DFT results

1. CaF₆InV (space group P312), -0.75% strain applied along the [0001] axis: r2SCAN net magnetic moment 0.22 μB per atom
2. RbNa2BiBr6 (space group R3): DD-PBE0 computed smallest direct gap 5.676 eV
3. Al₃Mo₂Pt₂Ti (space group P4mm): r2SCAN+SOC formation energy -0.54 eV per atom
4. P₄SiSnZn₂ (space group I4̄): PET-MAD-S 1.6 (machine-learned potential) elastic constant C44 59.26 GPa, Poisson's ratio (Hill average) 0.245, longitudinal speed of sound in a polycrystal 5.746 km/s, transverse speed of sound in a polycrystal 3.339 km/s, elastic Debye temperature 401.5 K
5. IrKS₂ (space group P6₃/mmc): r2SCAN mean electron effective mass 0.43 electron masses
6. Cu4ZrS4 (space group I-42m), -0.8% biaxial strain in the (110) plane: r2SCAN energy relative to the unstrained cell 1.097 meV/atom, mean in-plane stress, positive in tension -1.212 GPa
7. Cr₂Hf (space group Fd3̄m): PBEsol (remark: without LO-TO splitting) highest zone-center phonon frequency 362 cm⁻¹
8. BiCaTe₃ (space group C2/m): PBEsol (remark: doubtful) mean electronic relative permittivity 14.67, long-wavelength refractive index (mean over directions) 3.830
9. BiSb3Se6 (space group Pm): SCAN+rVV10 energy of mixing from Bi2Se3 and Sb2Se3 in the R-3m structure 0.876 meV/atom
10. CuMoNb₂Ru₄ (space group P4/mmm): HSE06 density of states within about 0.2 eV of the Fermi level 0.370 states/eV per atom
11. AlAs₂B (space group P4̄m2), ε_biax = +1.5% in the (001) plane: PET-MAD-S 1.6 (machine-learned potential) lowest optical phonon at the zone centre (negative if imaginary) 92.78 cm⁻¹
12. HgMgN₄Th₂ (space group Pmm2): HSE06 formation energy -0.90 eV per atom
13. CuGeSn (space group F4̄3m): SOGGA (remark: doubtful) density of states within about 0.2 eV of the Fermi level 0.507 states/eV per atom, mean Fermi velocity 9.800 10⁵ m/s
14. BaBeCaSb₂ (space group Cmc2₁), ε_biax = -1.6% in the (100) plane: PET-OMat-S (machine-learned potential) volume 29.7 Å³ per atom
15. Al₃Ca₃CuSi₂ (space group P6̄2m): PBEsol resistivity at 300 K 44.6 μΩ cm
16. B19 MoRh (space group Pmma): r2SCAN lowest optical phonon at the zone centre (negative if imaginary) 49.82 cm⁻¹
17. Cd₂HgSeTe₂ (space group Cm), +2.25% shear deformation between [001] and [010]: PET-OMat-S (machine-learned potential) energy relative to the unstrained cell 1.084 meV/atom, shear stress 0.449 GPa
18. CsSTeY (space group R3m): r2SCAN volume 34.0 Å³ per atom
19. CsCl-type KH (space group Pm-3m): PET-OMat-S+D3(BJ) (machine-learned potential) volume 18.5 Å³ per atom [lab value: KH (Fm-3m): volume 23.15 Å³/atom (diffraction)]
20. NbNi (space group Cmcm): MACE-MPA-0 (machine-learned potential) lowest optical phonon at the zone centre (negative if imaginary) 102.6 cm⁻¹
21. Al₅AsN₂P₂ (space group R3m): optB88-vdW (remark: doubtful: it includes the strain energy of another functional's geometry) formation energy -0.73 eV per atom
22. VPd (space group P4/nmm): r2SCAN volume 14.1 Å³ per atom
23. LiScAuTl (space group F-43m): PBEsol lowest optical phonon at the zone centre (negative if imaginary) 115.3 cm⁻¹, mean lattice thermal conductivity at 300 K 4.085 W/(m K), mean lattice thermal conductivity at 300 K with a single isotope of each element 4.104 W/(m K)
24. F₆SSr (space group C2), at the lattice parameters of BaSF₆: HSE06+BSE binding energy of the lowest direct exciton 2.660 eV, energy of the lowest bright exciton 3.921 eV, refractive index at 589 nm with excitons 1.625